Simulation summary

- wurtzite AlN [P63mc]: HSE06 (remark: without LO-TO splitting) highest zone-center phonon 745 cm⁻¹; vs experiment: AlN (F-43m): highest zone-centre phonon 646 cm⁻¹ (film, infrared spectroscopic ellipsometry)